{"formula": "V₇(PO₄)₆", "sg": "P1̄", "xc": "HSE06", "computed lowest direct bandgap [eV]": 1.29}
{"formula": "Yb₂Pd₃Ga₉", "sg": "C2/c", "xc": "r2SCAN", "spectral reflectance R(λ) at 450 nm [%]": 64, "spectral reflectance R(λ) at 550 nm [%]": 64, "spectral reflectance R(λ) at 633 nm [%]": 62, "spectral reflectance R(λ) at 650 nm [%]": 62}
{"formula": "Sc2HfVO6", "sg": "R3", "xc": "r²SCAN+U", "unsigned quadrupole coupling constant (QCC) of V [MHz]": 0.485, "maximum vanadium nuclear quadrupole resonance (NQR) frequency [MHz]": 0.104}
{"formula": "BaMg", "sg": "Imma", "xc": "r2SCAN", "unscreened intraband plasma energy [eV]": 3.38, "lowest principal unscreened plasma frequency [eV]": 3.01, "lowest bulk plasmon energy [eV]": 7.97, "−ε1/ε2 at 633 nm": 0.29, "solar-weighted absorptance of an optically thick sample [%]": 41, "daylight transmittance of a 10 nm film [%]": 39}
{"formula": "CsCoCrCl₆", "sg": "C2", "xc": "r²SCAN+U+rVV10", "average volume per atom [Å3/atom]": 28.9}
{"formula": "KHgPdCl₆", "sg": "C2", "xc": "r²SCAN+rVV10", "DOS effective mass md* of the conduction band [m₀]": 9.9, "Nc at room temperature [per cm³]": 7.8e+20, "energy separation to the next conduction band of the same spin [eV]": 0.02, "effective mass of holes [m₀]": 42, "m*_DOS,h [m₀]": 14, "Nv at room temperature [per cm³]": 1.4e+21}
{"formula": "LaYO₂(CN₂)", "sg": "P3m1", "xc": "r²SCAN shifted to the HSE06 gap", "direct-transition absorption onset at α = 1 × 10⁴ cm⁻¹ [eV]": 5.35, "computed blueshift of the absorption onset from the bandgap [eV]": 0.23, "direct-transition absorption onset at α = 10 × 10⁴ cm⁻¹ [eV]": 5.63, "absorption coefficient at 589 nm from direct transitions [per μm]": 0.00, "η_max of an ideal 0.5 μm thick solar cell (direct transitions only) [%]": 0.0}
{"formula": "La₆Ru₂RhPt", "sg": "R3", "xc": "r2SCAN", "real dielectric function ε1(633 nm)": 3.3, "optical dielectric constant (imaginary part, 633 nm)": 20}
{"formula": "Rb₂GeTe₃O₁₂", "sg": "R3̄m", "xc": "r2SCAN", "4p orbital population per Rb atom (occupied states)": 6.0, "occupied Rb 4p band center relative to the valence band maximum [eV]": -8.33, "4s orbital population per Ge atom (occupied states)": 0.5, "occupied Ge 4s band center relative to the valence band maximum [eV]": -8.11, "4p orbital population per Ge atom (occupied states)": 1.0, "occupied Ge 4p band center relative to the valence band maximum [eV]": -5.09}
{"formula": "CoInTeO6", "sg": "P312", "xc": "r²SCAN+U", "unsigned quadrupole coupling constant (QCC) of O [MHz]": 7.68, "maximum oxygen nuclear quadrupole resonance (NQR) frequency [MHz]": 2.20}
{"formula": "K₃BiHg₂O₆", "sg": "C2/m", "xc": "r2SCAN", "mh at 2° to [100] [m₀]": 1.7, "hole effective mass mh* at 2° from the (001) normal [m₀]": 3.9, "b-axis hole mass mh,b [m₀]": 4.2}
{"formula": "Ba₂PdGa", "sg": "R3m", "xc": "r²SCAN+rVV10", "magnetic moment per atom [Bohr magnetons per atom]": 0.19}
{"formula": "RhPt", "sg": "R3̄m", "xc": "r2SCAN", "mean Bader basin volume V_Bader of Rh [Å3]": 13.7, "mean Bader basin volume V_Bader of Pt [Å3]": 15.3}
{"formula": "YMn₆AlGe₅", "sg": "P6̄m2", "xc": "r2SCAN", "average Y Bader charge [e]": 1.63, "average Mn Bader charge [e]": 0.15, "average Al Bader charge [e]": 0.91, "average Ge Bader charge [e]": -0.69}
{"formula": "GaAlCl₄", "sg": "Pnna", "xc": "r²SCAN+rVV10", "average Ga Bader charge [e]": 0.79, "average Al Bader charge [e]": 2.46, "average Cl Bader charge [e]": -0.81}
{"formula": "MAX-phase Ti₃AuC₂", "xc": "r2SCAN", "remark": "metallic, and in good metals electrons carry most of the heat", "Pugh ratio (K/G)": 2.03, "longitudinal wave velocity [km s⁻¹]": 6.27, "transverse speed of sound [km s⁻¹]": 3.42, "average sound speed v_avg [km s⁻¹]": 3.81, "Debye temperature [K]": 487, "minimal lattice thermal conductivity (k_min) [W/m-K]": 1.3}
{"formula": "SrCaSnN", "sg": "Cmcm", "xc": "r2SCAN", "free-carrier plasma frequency [eV]": 3.71, "root mean square (RMS) electron velocity on the Fermi surface [×10⁵ m/s]": 9.05, "product of resistivity and mean free path [×10⁻¹⁶ Ω m²]": 36.4, "min. plasma freq. [eV]": 0.54, "highest plasma frequency ωp in any direction [eV]": 6.02, "product of bulk resistivity and mean free path (ρ0λ) along the optimal axis [×10⁻¹⁶ Ω m²]": 14.8}
{"formula": "CsAgAcBr₅", "sg": "C2/c", "xc": "r²SCAN+rVV10", "EFG tensor eigenvalue Vzz for Ac [×10²¹ V/m²]": -10.3, "EFG asymmetry parameter η at the Ac site": 0.94}
{"formula": "HfAuGa", "sg": "F4̄3m", "xc": "r²SCAN + SOC", "spin-orbit split-off energy [eV]": 0.55, "spin-orbit-induced spin splitting in the valence band [meV]": 46, "spin-splitting energy ΔE (CB) [meV]": 0.00, "conduction band spin splitting parameter αc [eV Å]": 0.11}
{"formula": "SrPoO₃·H₂O", "sg": "P2₁/c", "xc": "r²SCAN+rVV10", "E_above_hull [meV per atom]": 6, "cohesive energy of the solid [eV atom⁻¹]": 4.24, "mass per unit volume [g/cm3]": 5.60, "formation energy with SOC [eV atom⁻¹]": -1.619}
{"formula": "GeO₂", "sg": "I4/m", "xc": "r2SCAN", "average volume per atom [Å3/atom]": 11.3, "measured": "GeO2 (P42/mnm): volume = 9.23 Å³/atom (diffraction)"}
{"formula": "SrHI₂", "sg": "C2/m", "xc": "r²SCAN+rVV10 shifted to the HSE06 gap", "refractive index in the long-wavelength limit": 1.87, "ion-clamped dielectric constant": 3.48, "n(589 nm)": 1.91, "Δn(λ → ∞)": 0.044, "birefringence at a wavelength of 589 nm": 0.049, "Vd": 26}
{"formula": "Sc₂MgZr₂", "sg": "P3̄m1", "xc": "r2SCAN", "3d orbital population per Sc atom (occupied states)": 1.9, "mean energy of the filled scandium 3d states measured from the Fermi level [eV]": -0.85, "4d orbital population per Zr atom (occupied states)": 3.1, "mean energy of the filled zirconium 4d states measured from the Fermi level [eV]": -1.27}
{"formula": "Ba₆Sc₂Ga₄O₁₅", "sg": "P2/c", "xc": "r²SCAN shifted to the HSE06 gap", "refractive index at 589 nm for light polarized at 34° to a": 1.92, "refractive index along the b axis at 589 nm": 1.93, "refractive index n for 589 nm light polarised at 32° to the c axis": 1.95}